Calculated properties

Compound & Symmetry & Case & Method & Remark & Result & experimental value \\
\hline
tetragonal CoFe3Mg2Sc6 & I4mm, #107 & - & r2SCAN & - & formation energy -0.03 eV/atom & - \\
LuCuO2 & P63/mmc & -0.5% biaxial strain in the (10-10) plane & SevenNet-l3i5 (machine-learned potential) & - & V/N 14.5 Å³ per atom & - \\
Ge3Ga3Sb3Se2S & P31m & - & PBEsol+D3(BJ) & doubtful: it relaxed to a cell whose proportions differ from the given one's by over 8% & formation energy -0.19 eV/atom & - \\
orthorhombic Cr2V3W7 & Immm, #71 & - & PBEsol+DMFT & - & maximum PM-phase persistent d-shell moment 0.096 μB; largest instantaneous d-shell moment m_inst 1.861 μB; mass enhancement m*/m 1.107 & - \\
orthorhombic Br2ISc & Cmcm, #63 & - & OFR2 & - & V/N 31.4 Å³ per atom & - \\
MgGa5O8 & F-43m & - & PBEsol & - & Voigt-Reuss-Hill Poisson ratio ν_VRH 0.333; polycrystalline P-wave velocity 6.849 km s⁻¹; transverse sound velocity v_t of the polycrystalline aggregate 3.424 km s⁻¹; θ_D from elastic constants 518.8 K & - \\
orthorhombic Cu2InSr2 & Immm, #71 & - & PET-OMat-S (machine-learned potential) & - & V/N 26.0 Å³ per atom & - \\
rhombohedral BaLa2Mn & R3m, #160 & - & PBEsol & - & density 5.661 g cm⁻³; mean nearest-neighbor separation 3.092 angstrom; a 4.049 angstrom; c-axis length 29.13 angstrom; mean Mn-site bond distance (CN = 6) 2.792 angstrom & - \\
γ-CuTi-type AgTi & - & +2.4% [110] uniaxial strain, lateral dimensions fixed & BEEF-vdW & - & frequency of the lowest Γ-point optical mode (negative values denote imaginary frequencies) 80.18 cm⁻¹ & - \\
AlB2-type B2Cr & P6/mmm, #191 & - & HISS & - & V/N 7.9 Å³ per atom & volume 7.82 Å³/atom (diffraction) \\
Pt2Mo-type Ni2V & - & - & r2SCAN & - & density 8.394 g cm⁻³; mean nearest-neighbor separation 2.494 angstrom; a 2.500 angstrom; unit cell dimension b 3.536 angstrom; c-axis length 7.534 angstrom; mean V-site bond distance (CN = 12) 2.506 angstrom & a = 2.559, b = 3.549, c = 7.641 Å (diffraction, on the paper's own axes) \\
tetragonal Al2CTi6 & P4/mmm, #123 & lattice parameters set to Ti6Ga2C values & HSE06 & - & calculated VBM–CBM gap 0.00 eV & - \\
orthorhombic ordered CaPd2Si0.5Ge0.5Sb & Amm2, #38 & - & PBEsol & - & near-Fermi-level density of states (DOS, window half-width ≈ 0.2 eV) 0.449 states/eV per atom; Hill shear modulus 23.54 GPa; isotropic Young's modulus in the Voigt–Reuss–Hill (VRH) scheme 65.14 GPa; Voigt-Reuss-Hill Poisson ratio ν_VRH 0.384; polycrystalline P-wave velocity 4.195 km s⁻¹; transverse sound velocity v_t of the polycrystalline aggregate 1.822 km s⁻¹ & - \\
trigonal CdMgS3Zn & P3m1, #156 & -2.4% (0001) biaxial strain & HSE06 & - & calculated min. direct gap 2.677 eV & - \\
rhombohedral C3Nb2V2 & R3m, #160 & - & PBEsol & - & V/N 10.9 Å³ per atom & - \\
Sn2GeSi5 & P3m1 & -1.6% biaxial strain in the (0001) plane & r2SCAN & without LO-TO splitting & top zone-centre optical mode 464 cm⁻¹ & - \\
cubic FeOSc3 & Pm-3m, #221 & - & BEEF-vdW & - & total magnetic moment per atom 0.16 μB/atom & - \\
orthorhombic SeV & Pnma, #62 & - & vdW-DF3-opt2 & - & near-Fermi-level density of states (DOS, window half-width ≈ 0.4 eV) 0.843 states/eV per atom & - \\
cubic AuCl3K4 & Pm-3m, #221 & - & r2SCAN & - & directionally averaged hole effective mass (harmonic mean) 3.492 m₀ & - \\
tetragonal La2Zn & P4/mmm, #123 & - & AM05 & - & near-Fermi-level density of states (DOS, window half-width ≈ 0.2 eV) 1.181 states/eV per atom & - \\
Ti2NbGa & Fm-3m & - & rMS-RPBEl & - & near-Fermi-level density of states (DOS, window half-width ≈ 0.2 eV) 0.791 states/eV per atom; average electron speed at the Fermi level 3.905 10⁵ m/s & - \\
InGaAlSb3 & C2221 & - & PET-OMAD-S+D3(BJ) (machine-learned potential) & - & Hill shear modulus 23.95 GPa; isotropic Young's modulus in the Voigt–Reuss–Hill (VRH) scheme 62.20 GPa; Voigt-Reuss-Hill Poisson ratio ν_VRH 0.299; theoretical Vickers hardness (H_v, empirical model) 3.616 GPa; polycrystalline P-wave velocity 3.929 km s⁻¹; transverse sound velocity v_t of the polycrystalline aggregate 2.105 km s⁻¹ & - \\
monoclinic ordered Na0.5Li1.5BF5 & C2/m, #12 & (001)-plane biaxial strain: +1%, cell clamped out of plane & evGW0@r2SCAN & - & calculated min. direct gap 12.63 eV & - \\
tetragonal AgHf2Pd3 & P4mm, #99 & - & PBEsol & - & C33 276.6 GPa; C44 71.91 GPa; direction-averaged Drude plasma frequency 4.163 eV; in-plane Drude plasma frequency 4.470 eV; intraband plasma energy for polarisation parallel to the c axis 3.470 eV; ρ_0λ averaged over transport directions 17.51 10⁻¹⁶ Ω m² & - \\
monoclinic ordered Cs0.5Rb0.5H2As & Pm, #6 & - & optPBE-vdW & - & V/N 26.9 Å³ per atom & - \\
Sn2PtSe6 & P-31m & +1.5% biaxial strain in the (0001) plane, other dimensions held & LDA (VWN) & - & calculated min. direct gap 0.865 eV & - \\
W5TiAl2 & P-4m2 & - & mBEEF & - & V/N 15.0 Å³ per atom & - \\
W2CrSi2C5 & P3m1 & - & PBEsol & - & frequency of the lowest Γ-point optical mode (negative values denote imaginary frequencies) 50.50 cm⁻¹ & - \\
tetragonal Au2Ti & I4/mmm, #139 & - & r2SCAN & - & V/N 16.9 Å³ per atom & volume 16.74 Å³/atom (diffraction) \\
Fe8In & I4/mmm & - & PET-OMat-S (machine-learned potential) & - & frequency of the lowest Γ-point optical mode (negative values denote imaginary frequencies) 94.08 cm⁻¹ & - \\
tetragonal ordered AlP0.25As0.5Sb0.25 & I-42m, #121 & - & GFN1-xTB (tight binding) & - & V/N 22.3 Å³ per atom & - \\
cubic Ca4PoTe3 & Pm-3m, #221 & - & r2SCAN & - & formation energy -1.85 eV/atom & - \\